DFT results

With HSE06 hybrid DFT, we obtain for Sn₃SeTe₂ (Immm) (lattice fixed to that of Ge₃SeTe₂) a theoretical energy band gap of 0.00 eV.
With HSE06 hybrid DFT, we obtain for Lu₄FeZn₃ (P4/mmm) (lattice fixed to that of Sc₄FeZn₃) a theoretical energy band gap of 0.00 eV.
With revM11, we obtain for K₅AuAs₂ (R-3m) a theoretical energy band gap of 5.40 eV.
Calculations on Hf₂TiIrO₈ (C2/m) (biaxially strained by -1.5% in the (001) plane) with r2SCAN meta-GGA yield a theoretical energy band gap of 0.00 eV.
Calculations on Rh3Zn2Sb (P-3m1) (-2.4% uniaxial strain along [11-20]) with HSE06 hybrid DFT yield a theoretical energy band gap of 0.00 eV.
With GFN1-xTB (tight binding), we obtain for Ge3Si (C2/m) (+1.5% uniaxial strain along [100]) a theoretical energy band gap of 0.00 eV.
With rVV10, we obtain for YBrClI (P-1) (+1% [010] uniaxial strain) a theoretical energy band gap of 2.43 eV.
Calculations on BaZn₂As₂ (P-3m1) with vdW-DF-cx yield a theoretical energy band gap of 0.22 eV. In the lab, BaZn2As2 (tetragonal ThCr2Si2-type (beta), I4/mmm) shows a band gap of 0.23 eV (ceramic, four-probe dc conductivity).